DFT-PBE gives CrCo4Si2 (Pnma) an E_f of -0.3 eV per atom.
MS2 predicts that InAlPAs (Pmm2) has a calculated Eg (direct) of 1.544 eV.
DFT-PBEsol predicts that IrCuF8 (Imm2) (-2.25% uniaxial strain along [100]) (remark: doubtful: the gap is so narrow that the bands may be crossed or inverted) has a calculated Eg of 0.1 eV.
DFT-PBE gives HfZrSiGeO8 (I-4m2) (+3.6% biaxial strain in the (001) plane) a (001) out-of-plane strain of -2.004 %.
DFT-PBEsol predicts that a nanosheet of MoReS4 has a length of lattice vector a of 3.084 angstrom, a b lattice parameter of 5.459 angstrom, an avg. NN distance rNN of 2.377 angstrom and a thickness d from the bottommost to the topmost atom of 3.293 angstrom.
DFT-PBE gives RuCo11 (Pmm2) (-3% biaxial strain in the (001) plane) a length of lattice vector a of 2.445 angstrom, a b lattice parameter of 11.80 angstrom, a c of 4.475 angstrom, a density ρ of 9.641 g cm⁻³, an avg. NN distance rNN of 2.419 angstrom and a minimum first-shell coordination distance d_min of Co of 2.400 angstrom.
GW (G₀W₀@PBEsol) predicts that α-PbO2-type magnesium hydride (+2% biaxial strain in the (001) plane) has a calculated Eg (direct) of 5.513 eV.
DFT-PBEsol predicts that MnFeNi2 (I-4m2) (+0.75% uniaxial strain along [100]) (remark: not the ground state; doubtful: the cells may be in different spin or electronic states, so their differences needn't come from the stated change) has a net magnetic moment μ of 1.8 μ_B/atom.
DFT-PBEsol gives KNbO3 (Pm-3m) a V/N of 13 Å3/atom. Experiment gives KNbO3 (P4mm) a volume of 12.98 Å³/atom (diffraction).
DFT-r2SCAN predicts that Ba2FeVO6 (Pmm2) (-4.5% biaxial strain in the (100) plane) has a net magnetic moment μ of 0.4 μ_B/atom.
DFT-HSE06 predicts that alpha-lead monoxide has a calculated Eg of 2.0 eV. In experiments on PbO (P4/nmm), the band gap is 1.9 eV (litharge (α, tetragonal)).
DFT-PBE predicts that neodymium oxychloride (Cmme) has a length of lattice vector a of 5.661 angstrom, a b lattice parameter of 5.696 angstrom, a c of 6.931 angstrom, a density ρ of 5.816 g cm⁻³, an avg. NN distance rNN of 2.604 angstrom and a minimum first-shell coordination distance d_min of O of 2.338 angstrom.
LAK gives HfGeSi2O8 (I-4m2) (-2% biaxial strain in the (001) plane) a harmonic average of the effective mass of holes over crystal directions of 1.841 m₀.
GFN1-xTB (tight binding) predicts that InB4N5 (R3m) (on the lattice of GaB4N5) has a density of states N(E) averaged over approximately EF ± 0.2 eV of 0.395 states/eV per atom.
rSCAN gives B2NP (P-6m2) (at 1.5 GPa) an electron band mass of 0.12 m₀.
DFT-PBEsol gives AgCuSn8 (C222) a density of states N(E) averaged over approximately EF ± 0.2 eV of 0.421 states/eV per atom.
PET-MAD-S 1.6 (machine-learned potential) gives GeSiN2O (Cm) (+1% uniaxial strain along [100]) a V/N of 13 Å3/atom.
CHGNet 0.3.0+D3(BJ) (machine-learned potential) gives Ga4TeSe2S (R3m) (-2.4% biaxial strain in the (0001) plane) a V/N of 23 Å3/atom.
DFT-PBE predicts that Li2MnCl4 (Fmmm) (+3% biaxial strain in the (001) plane) has a V/N of 20 Å3/atom.
PET-OMAD-S (machine-learned potential) predicts that AgInCuSn (Pm) (-1% uniaxial strain along [001]) has a V/N of 19 Å3/atom.
PET-OMAD-S (machine-learned potential) predicts that La2Ag3Cu3Al4 (Amm2) has an E_f of -0.3 eV per atom.
DFT-PBEsol predicts that LaScAl2O6 (Imm2) (at 3 GPa) has a lowest zone-center optical phonon frequency (negative if imaginary) of -127.0 1/cm, an orientationally averaged electronic relative permittivity εr,∞ of 4.626 and a long-wavelength refractive index n∞ averaged over polarisation directions of 2.151.
PW91 predicts that c-hafnia has a V/N of 11 Å3/atom. Experimentally, it has a volume of 11.15 Å³/atom (diffraction).
PBE+D3(BJ) predicts that VPtSe2Te2 (P2/m) (on the lattice of TaPtSe2Te2) has a density of states N(E) averaged over approximately EF ± 0.2 eV of 0.566 states/eV per atom, a spin polarization near EF of 47.00 % and a maximum site-projected spin moment of 1.520 μB.